With DFT-PBEsol, we obtain for Ga3V3N8 [Pm] (+3% uniaxial strain along [001], other dimensions held) a calculated band gap of 0.6 eV. Calculations on scandium indium oxide (ScInO₃) [R3c, #161] with DFT (LDA) yield a calculated band gap of 2.8 eV. Calculations on nevskite (bismuth monoselenide) [P-3m1, #164] (+1.6% (0001) biaxial strain) with LAK yield a calculated band gap of 0.0 eV. Calculations on rubidium lanthanum copper oxide (RbLaCuO₃) [Imm2, #44] (under an applied pressure of 2 GPa) with revTPSS yield a calculated band gap of 0.0 eV. With GW (G0W0 from PBE), we obtain for cubic BZO a calculated band gap of 4.6 eV. In the lab, it shows a band gap of 5.0 eV (perovskite, powder, optical spectroscopy). Calculations on a sheet of Hf2Sn2TeS3Se4 (+2% biaxial strain in its plane) with DFT-PBE yield a calculated band gap of 0.4 eV. With DFT (LDA), we obtain for InB₃N₄ [P-43m, #215] a calculated band gap of 3.4 eV. With DFT-PBEsol, we obtain for magnesium zinc oxide (MgZnO₂) [P4mm, #99] (-0.75% uniaxial strain parallel to [001]) a calculated band gap of 1.9 eV. In experiments on MgZnO2 (alloy, P63mc), the band gap is 4.5 eV (film).